We ran DFT-PBEsol on B$_2$NAs [R3m] and found that its ρ$_{calc}$ is 4.726 g/cc, its mean NN distance is 1.714 angstrom, its a is 3.006 angstrom, its c lattice constant is 14.89 angstrom and its avg. NN distance at the As site (4 neighbors) is 1.969 angstrom. We ran PBE+U on the silver chromium sulfide AgCrS$_2$ [R3m] ((0001) plane strained biaxially by +2%, remaining dimensions unchanged) and found that its computed bandgap energy is 0.64 eV. We ran WC on MgGa2P2 [R-3m] (on the lattice of MgGa2As2) and found that its density of states within about 0.2 eV of the Fermi energy is 0.098 states/eV per atom. We ran DFT-PBEsol on Al [I4$_1$/amd] and found that its V/N is 18.8 A^3/atom. As measured, Al (Fm-3m) has a volume of 16.60 Å³/atom (diffraction). When rhombohedral GeTe is calculated with GW (G0W0@PBEsol), the computed bandgap energy is 0.45 eV. Experimentally, GeTe (R3m) has a band gap of 0.6 eV (distorted rock salt). When ordered VSn$_{0.5}$Ge$_{0.5}$H [Pmm2] is calculated with PET-OMat-S (machine-learned potential), the lowest zone-centre optic mode frequency (negative when imaginary) is 92.34 1/cm. We ran SevenNet-0 (machine-learned potential) on intermetallic MoCuCo$_2$ [P4/mmm] (remark: doubtful: it relaxed to a cell whose proportions differ from the given one's by over 8%; without LO-TO splitting) and found that its highest Γ-point phonon frequency is 256 1/cm. When the hafnium tungsten titanium silicide HfWTi$_2$Si$_4$ [Pm] (-1% axial strain in the [010] direction) is calculated with DFT-PBE, the density of states within about 0.2 eV of the Fermi energy is 0.518 states/eV per atom. When InAl$_2$As$_2$Sb [Imm2] (ε = +1.6% along [010], all other strain components zero) is calculated with PET-OMAD-S (machine-learned potential), the E$_{strain}$ is 2.062 meV/atom and the axial stress under uniaxial loading (tensile positive) is 1.569 GPa. We ran DFT (LDA) on YLaN2 [P4/mmm] (on the lattice of YLuN2) and found that its density of states within about 0.2 eV of the Fermi energy is 0.261 states/eV per atom and its avg. Fermi velocity v$_F$ is 4.251 10⁵ m/s. We ran DFT-PBE on intermetallic Sr$_2$In$_2$GaPb [P3m1] and found that its V/N is 31.6 A^3/atom. When intermetallic Ti$_3$Nb$_2$Al$_3$ [P6$_3$/mcm] is calculated with PET-MAD-S 1.6 (machine-learned potential), the ΔH$_f$ is -0.30 eV per atom. We ran DFT-r2SCAN on a sheet of GeSe (isotropic in-plane strain of +1%) and found that its electron affinity (EA) is 3.29 eV. When ordered Hf$_{1.5}$Zr$_{0.5}$N [Amm2] (-1.2% axial strain in the [001] direction) is calculated with DFT-PBEsol, the V/N is 15.1 A^3/atom. We ran PBE+U on Co6VO8 [R-3m] and found that its ΔH$_f$ is -1.49 eV per atom. We ran SevenNet-0 (machine-learned potential) on ordered LiTa$_{0.5}$Nb$_{0.5}$O$_3$ [R$\bar{3}$] (-1.2% axial strain in the [0001] direction) and found that its V/N is 11.0 A^3/atom. When TiTaAl6 [Cmmm] (-3% biaxial strain in the (001) plane, other dimensions held) is calculated with DFT-PBE, the computed bandgap energy is 0.00 eV. We ran DFT-r2SCAN on CSi$_9$ [Cm] (-1.2% axial strain in the [001] direction) and found that its V/N is 17.7 A^3/atom. When γ-TaNO is calculated with DFT-PBEsol, the harmonic mean of the directional hole effective masses is 1.080 m_0. We ran DFT-PBEsol on the hafnium vanadium nitride HfVN$_2$ [P$\bar{6}$m2] and found that its density of states within about 0.2 eV of the Fermi energy is 0.416 states/eV per atom. We ran MACE-MPA-0+D3(BJ) (machine-learned potential) on the cadmium tin oxide CdSnO$_3$ [R32] (biaxially strained by -3% in the (11$\bar{2}$0) plane) and found that its V/N is 12.7 A^3/atom. We ran DFT-PBE on ordered Si$_{0.5}$Ge$_{0.5}$ [I$\bar{4}$m2] (with the lattice vectors of SiSn) and found that its density of states within about 0.2 eV of the Fermi energy is 0.460 states/eV per atom and its avg. Fermi velocity v$_F$ is 11.64 10⁵ m/s. We ran DFT-PBEsol on GdMnInO4 [I4mm] (on the lattice of GdCuInO4) and found that its net magnetization is 1.49 μ_B/atom. We ran DFT-PBE on the scandium aluminum antimonide Sc$_5$Al$_2$Sb$_7$ [C2/m] and found that its density of states within about 0.4 eV of the Fermi energy is 0.366 states/eV per atom. When GeSc$_2$Se$_2$Te$_2$ [P1] is calculated with r2SCAN0, the computed bandgap energy is 1.21 eV. When CrMn$_4$GeC [Cmc2$_1$] is calculated with DFT-PBE, the a is 10.26 angstrom, the lattice parameter b is 7.995 angstrom and the c lattice constant is 7.638 angstrom. We ran PBE+U on CsRbMn2F8 [P4/nmm] and found that its ΔH$_f$ is -2.95 eV per atom. When the mercury telluride HgTe$_5$ [Pmna] is calculated with DFT-r2SCAN (remark: doubtful), the density of states within about 0.4 eV of the Fermi energy is 0.434 states/eV per atom. We ran GFN1-xTB (tight binding) on intermetallic W$_6$Mo [Fmmm] (biaxially strained by -1% in the (010) plane) and found that its E$_{strain}$ is 5.312 meV/atom and its mean in-plane stress σ$_∥$ (positive = tensile) is -5.061 GPa. We ran PET-MAD-S 1.6 (machine-learned potential) on ordered Cd$_{0.5}$Hg$_{0.5}$Te [R3m] and found that its V/N is 35.3 A^3/atom. We ran DFT-r2SCAN on the strontium manganese oxide Sr$_2$Mn$_2$O$_5$ [Pbam] ((010) plane strained biaxially by +1.5%, remaining dimensions unchanged) (remark: not the ground state) and found that its mean NN distance is 2.074 angstrom, its shortest center-to-vertex distance in the O coordination polyhedron is 1.896 angstrom and its longest O bond length in the first coordination shell is 2.035 angstrom. We ran DFT-PBEsol on intermetallic RhCuAl$_4$ [P4/mmm] (under 12 GPa pressure) and found that its density of states within about 0.2 eV of the Fermi energy is 0.421 states/eV per atom.